First-principles data

thallium lead iodide (Pnma)
functional: DFT-PBEsol
average electron effective mass: 0.29 m_0

Hf2NbS5Te (Cm)
functional: r²SCAN+D3(BJ)
crystallographic density D_x: 5.991 g/cm³
mean NN distance: 2.535 Å
lattice parameter a: 18.65 Å
unit-cell parameter b: 3.570 Å
c-axis length: 6.143 Å
lattice angle β of the conventional cell: 90.57 deg

W-Ir-Co compound WIr2Co (Amm2)
functional: DFT (LDA)
net magnetic moment μ: 0.1 μ_B/atom

Fe-Ni-Pt compound FeNiPt2 (P-1)
functional: HSEsol
net magnetic moment μ: 1.3 μ_B/atom

GaBPAs (Pmm2)
functional: TASK
average electron effective mass: 0.25 m_0

niobium molybdenum lead germanide (Nb3Mo3PbGe) (R3), +1% uniaxial strain parallel to [0001]
functional: PET-OMat-S (machine-learned potential)
total energy per atom referenced to zero strain: 0.900 meV per atom
axial stress under uniaxial loading (tensile positive): 1.718 GPa

copper zinc oxide (Cu2ZnO4) (I4_1/a), (001) biaxial strain, ε = -2.4%
functional: GLLB-SC
calculated smallest valence-to-conduction band gap at the same k-point: 1.353 eV

Au2NiSn (P4/mmm)
functional: DFT-HSE06
elastic Debye temperature θ_D: 150.2 K

SnGe4Si7 (Cm)
functional: HSE06@PBE
calculated VBM–CBM gap: 0.8 eV

Mn-Co-Sn compound Mn2Co3Sn (P-3m1), constrained to the Mn2Co3Ge lattice
functional: DFT-r2SCAN
mean NN distance: 2.402 Å
average Sn-site bond length (8 nearest neighbors): 2.485 Å

C30H15IN9 (P1), P = 4 GPa
functional: HSE06+D3(BJ)
remark: doubtful: a missing or small moment may come from starting with too little spin, or none
net magnetic moment μ: 0.0 μ_B/atom

titanium manganese phosphide (TiMn2P2) (I4/mmm)
functional: BLYP
V/N: 13 A^3/atom

titanium aluminum nitride (Ti3AlN) (Pm-3m), (111) biaxial strain, ε = +1.5%
functional: DFT-r2SCAN
lattice parameter a: 4.134 Å
crystallographic density D_x: 4.341 g/cm³
mean NN distance: 2.232 Å
minimum first-shell coordination distance d_min of N: 2.067 Å
longest N bond length in the first coordination shell: 2.067 Å
out-of-plane strain ε_⊥ for the (111) orientation: -1.769 %
observed: unstrained Ti3AlN (cubic antiperovskite, Pm-3m): a = 4.11 Å

Co-Pt-Au-Cu compound Co2Pt4AuCu (P4mm), (110) biaxial strain, ε = -3%
functional: DFT-PBEsol
out-of-plane strain ε_⊥ for the (110) orientation: 3.726 %

vanadium monoselenide (P6_3/mmc), +0.8% uniaxial strain parallel to [1-100]
functional: SevenNet-l3i5 (machine-learned potential)
remark: not the ground state
V/N: 18 A^3/atom
observed: unstrained VSe (P63/mmc): volume 16.59 Å³/atom (diffraction)

anti-CdI2-type dititanium oxide (P-3m1), shear strain of +6.75% between the [0001] and [1-100] directions
functional: TM
density of electronic states g(E) within roughly 0.2 eV on either side of the Fermi level: 0.375 states/eV per atom
average v_F: 3.784 10⁵ m/s
total energy per atom referenced to zero strain: 18.72 meV per atom
shear stress: 6.877 GPa

PO2 (Im-3)
functional: DFT (LDA)
calculated VBM–CBM gap: 3.4 eV

Co-Pt compound Co2Pt7 (P-31m)
functional: DFT-PBEsol
density of electronic states g(E) within roughly 0.2 eV on either side of the Fermi level: 1.142 states/eV per atom
spin polarization P close to the Fermi level: -37.02 %
maximum site-projected spin moment: 2.018 Bohr magnetons

Hf-Co-Ga compound Hf4CoGa (P4/mcc)
functional: SevenNet-0 (machine-learned potential)
K_0: 120 GPa

Mg2SSe (I4_1/amd)
functional: revTPSS
calculated VBM–CBM gap: 2.5 eV

Fe-Cu-Ni compound FeCu3Ni3 (R3m)
functional: DFT-r2SCAN
net magnetic moment μ: 0.6 μ_B/atom

CoCu4Ti7 (Cmm2)
functional: DFT-r2SCAN
crystallographic density D_x: 6.071 g/cm³
mean NN distance: 2.467 Å
lattice parameter a: 4.761 Å
unit-cell parameter b: 8.402 Å
c-axis length: 8.863 Å
mean first-shell distance at the Ti site: 2.750 Å

KLi3S2 (R-3m)
functional: MACE-MPA-0 (machine-learned potential)
V/N: 19 A^3/atom

In3Al3P5Sb (P3m1), -1.5% biaxial strain in the (10-10) plane
functional: TM
density of electronic states g(E) within roughly 0.4 eV on either side of the Fermi level: 0.080 states/eV per atom

zinc rhodium telluride (ZnRhTe) (F-43m), constrained to the MnRhTe lattice
functional: DFT-HSE06
calculated VBM–CBM gap: 0.0 eV

nickel (R-3m)
functional: MS-B86bl
V/N: 11 A^3/atom
observed: Ni (Fm-3m): volume 10.94 Å³/atom (diffraction)

Rb3SbF6 (R3)
functional: DSH
calculated smallest valence-to-conduction band gap at the same k-point: 8.318 eV

sodium indium bismuth iodide (Na2InBiI6) (R3), (0001) biaxial strain, ε = -0.5%
functional: DFT-HSE06
lattice parameter a: 8.077 Å
c-axis length: 22.58 Å
crystallographic density D_x: 4.418 g/cm³
mean NN distance: 3.149 Å
minimum first-shell coordination distance d_min of In: 3.407 Å
longest In bond length in the first coordination shell: 3.496 Å

In4GaP5 (I-4)
functional: DFT-PBEsol
remark: doubtful
static dielectric constant: 14

Au2GeSe3 (Cmc2_1), (100) biaxial strain, ε = +1.5%
functional: mBJ
calculated smallest valence-to-conduction band gap at the same k-point: 1.468 eV

Ag-Li compound Ag8Li (P-3m1), -2.25% uniaxial strain parallel to [0001]
functional: DFT-r2SCAN
mean transverse normal strain: 0.615 %

chalcopyrite zinc silicon phosphide (I-42d), (001) biaxial strain, ε = -0.8%
functional: DFT-r2SCAN
calculated smallest valence-to-conduction band gap at the same k-point: 1.651 eV
observed: unstrained ZnSiP2 (chalcopyrite, I-42d): smallest direct gap 2.96 eV (298 K, at Gamma)